DFT results

PBEsol gives Mo₄WZrN₆ (P3m1, No. 156) (P = 4 GPa) a cell volume per atom of 10 Å^3/atom.
PBE+D3(BJ) gives CdSnO₂ (P4mm, No. 99) (P = 4 GPa) a cell volume per atom of 15 Å^3/atom.
SevenNet-l3i5 (machine-learned potential) gives BaSrNb2O6 (Fm-3m) a cell volume per atom of 14 Å^3/atom.
PBE+D3(BJ) gives Bi₂Sb₂Se₃Te₃ (R3m, No. 160) (+2% [11-20] uniaxial strain) a cell volume per atom of 30 Å^3/atom.
PET-OMAD-S (machine-learned potential) gives Mg₅Se₄Te (Imm2, No. 44) a cell volume per atom of 27 Å^3/atom.
PBEsol gives Mg₄CaBaAs₄ (P2/m, No. 10) a cell volume per atom of 25 Å^3/atom.
As measured, KCdF3 (Pnma) has a volume of 16.13 Å³/atom (diffraction). PET-OMat-S (machine-learned potential) gives cubic potassium cadmium fluoride (Pm-3m, No. 221) a cell volume per atom of 18 Å^3/atom.
Experiment gives unstrained Ta2Ba4O9 (P63/m) a volume of 17.83 Å³/atom (diffraction). PET-OMAD-S (machine-learned potential) predicts that Ta₂Ba₄O₉ (P6₃/m, No. 176) (biaxial ε∥ = +1.2%, (0001) plane) has a cell volume per atom of 18 Å^3/atom.
r²SCAN gives SnNiAg₂ (Fm-3m, No. 225) a cell volume per atom of 17 Å^3/atom.
Experimentally, ScAlO3 (Pnma) has a volume of 9.30 Å³/atom (283 K, diffraction). MACE-MPA-0+D3(BJ) (machine-learned potential) predicts that scandium aluminate (ScAlO₃) (R3c, No. 161) has a cell volume per atom of 10 Å^3/atom.
PET-MAD-S 1.6 (machine-learned potential) predicts that MoW₂TaSi₈ (P2/m, No. 10) has a cell volume per atom of 14 Å^3/atom.
PBEsol gives Ga₃In₂As₅ (R3m, No. 160) a cell volume per atom of 25 Å^3/atom.
PBE predicts that Ni₈GeSi₇ (Cm, No. 8) has a cell volume per atom of 12 Å^3/atom.
LDA predicts that AlBiO₃ (R3m, No. 160) (biaxial ε∥ = +0.5%, (0001) plane) has a cell volume per atom of 11 Å^3/atom.
Experimentally, unstrained RbGeI3 (Pm-3m) has a volume of 43.07 Å³/atom (diffraction). rSCAN predicts that rhombohedral rubidium germanium iodide (biaxial ε∥ = -1.5%, (10-10) plane) has a cell volume per atom of 43 Å^3/atom.
MACE-MPA-0 (machine-learned potential) predicts that Mn2CrO4 (C2/c) has a cell volume per atom of 12 Å^3/atom.
LDA gives ZnPbTe₂ (P-4m2, No. 115) a cell volume per atom of 35 Å^3/atom.
MACE-MPA-0+D3(BJ) (machine-learned potential) predicts that Al₂Ge₄O₁₁ (P-1, No. 2) has a cell volume per atom of 14 Å^3/atom.
PBE gives FeBi₂ScO₆ (R3, No. 146) (biaxial ε∥ = +2%, (0001) plane) a cell volume per atom of 14 Å^3/atom.
PBEsol gives Pb2SSe (P2/m) (+2% biaxial strain in the (010) plane) a cell volume per atom of 28 Å^3/atom.
PBE predicts that Pb₂ZnCuO₆ (R3, No. 146) has a cell volume per atom of 13 Å^3/atom.
PET-OMat-S (machine-learned potential) predicts that FeMo₂ (Fmmm, No. 69) has a cell volume per atom of 14 Å^3/atom.
PET-OMat-S (machine-learned potential) predicts that PbSi₂ (C2/m, No. 12) has a cell volume per atom of 26 Å^3/atom.
Experiment gives NiCl2 (R-3m) at ambient pressure a volume of 20.31 Å³/atom (diffraction). LDA gives CdCl2-type nickel(II) chloride (R-3m, No. 166) (P = 3 GPa) a cell volume per atom of 17 Å^3/atom.
PBEsol gives PtAg₃ (Pm-3m, No. 221) (biaxial ε∥ = +2.25%, (001) plane) a cell volume per atom of 16 Å^3/atom.
SevenNet-0 (machine-learned potential) predicts that AlGaIn₂O₆ (R3, No. 146) has a cell volume per atom of 11 Å^3/atom.
In the lab, Ru (P63/mmc) shows a volume of 13.55 Å³/atom (diffraction). PBE predicts that ruthenium (Ru) has a cell volume per atom of 14 Å^3/atom.
PET-OMat-S+D3(BJ) (machine-learned potential) gives SnZr₂SrBa₂O₉ (P3m1, No. 156) (P = 8 GPa) a cell volume per atom of 14 Å^3/atom.
Measurements on Sb (R-3m) find a volume of 29.99 Å³/atom (78 K, diffraction). PET-MAD-S 1.6 (machine-learned potential) gives rhombohedral Sb (R-3m) a cell volume per atom of 32 Å^3/atom.
r²SCAN predicts that zirconium disulfide (ZrS₂) (Fm-3m, No. 225) has a cell volume per atom of 20 Å^3/atom.
r²SCAN predicts that SbTiNbO₆ (P-1, No. 2) (biaxial ε∥ = -1%, (001) plane) has a cell volume per atom of 12 Å^3/atom.
PBE predicts that ZnAg₂ (I4/mmm, No. 139) has a cell volume per atom of 17 Å^3/atom.